Q: What does DFT (PBEsol) give for Fe3Mn2Ni [C2/m, #12] (at p = 9 GPa)?
A: The near-Fermi-level density of states (DOS, window half-width ≈ 0.2 eV) is 1.066 states/eV per atom, the spin polarization near EF is 2.28 % and the largest atomic spin magnetic moment is 0.808 Bohr magnetons.

Task: estimate the DFT (r2SCAN) result for Cd2O8Zr3 [C2/m, #12] (biaxially strained by +1% in the (010) plane).
Answer: calculated band gap 3.67 eV

Q: What does PET-OMat-S (machine-learned potential) give for chromium nitride [I4/mmm, #139]?
A: The ΔEf is -0.44 eV/atom.
As measured, CrN (Fm-3m) has a formation enthalpy of -117 kJ/mol (298 K, Kubaschewski thermochemical tables).

Task: estimate the PBEsol+DMFT result for AuF6Ru [R-3m, #166].
Answer: calculated band gap 1.43 eV

Task: estimate the DFT (PBEsol) result for FeIr7 [Fm-3m].
Answer: unit-cell parameter a 7.608 angstrom, mass density 21.14 g/cm^3 and average nearest-neighbour interatomic distance 2.690 angstrom

Q: What does GAM give for Ta3Mn8Cd [P3m1]?
A: The near-Fermi-level density of states (DOS, window half-width ≈ 0.4 eV) is 1.099 states/eV per atom, the spin polarization near EF is 22.05 % and the largest atomic spin magnetic moment is 1.732 Bohr magnetons.

Task: estimate the hybrid DFT (HSE06) result for Pb7SnS6Se2 [P2/m] (+1.5% biaxial strain in the (100) plane).
Answer: largest Pb–ligand distance in the first coordination shell 3.071 angstrom and strain along the (100) plane normal -1.013 %

Q: What does PET-MAD-S 1.6 (machine-learned potential) give for ordered Mg0.8Hg0.2Se [R-3m, #166]?
A: The lowest zone-center optical phonon frequency (negative if imaginary) is -37.02 cm⁻¹.

Q: What does rSCAN give for In2Mg3Si3 [Immm, #71] (remark: doubtful: it includes the strain energy of another functional's geometry)?
A: The ΔEf is 0.10 eV/atom.

Task: estimate the DFT (r2SCAN) result for BiMnPd5 [P4/mmm, #123] (ferromagnetic alignment).
Answer: magnetic moment 0.67 μB/atom

Q: What does DFT (r2SCAN) give for Al3Cu2NiSc3 [P-62m, #189]?
A: The ΔEf is -0.56 eV/atom.

Q: What does DFT (r2SCAN) give for Hf3ZrSb2As2 [P-3m1] (+1.5% biaxial strain in the (10-10) plane)?
A: The volume is 22.1 Å³ per atom.

Q: What does PET-OMat-S (machine-learned potential) give for GeHgMn2O6 [R3, #146] (remark: without LO-TO splitting)?
A: The highest Γ-point phonon frequency is 591 cm⁻¹.

Task: estimate the PET-OMat-S (machine-learned potential) result for Ag8Ni [I4/mmm, #139] ([001], [100] shear strain component = +4.5%).
Answer: strain energy Es 4.225 meV per atom and shearing stress (τ) 1.797 GPa

Q: What does SevenNet-0+D3(BJ) (machine-learned potential) give for CdCs2Te2 [Ibam, #72]?
A: The ΔEf is -0.89 eV/atom.

Q: What does MS-B86bl give for F5Fr2Pd [P4/mmm, #123] ((001) in-plane biaxial strain of +1%, no out-of-plane cell relaxation)?
A: The near-Fermi-level density of states (DOS, window half-width ≈ 0.2 eV) is 0.072 states/eV per atom.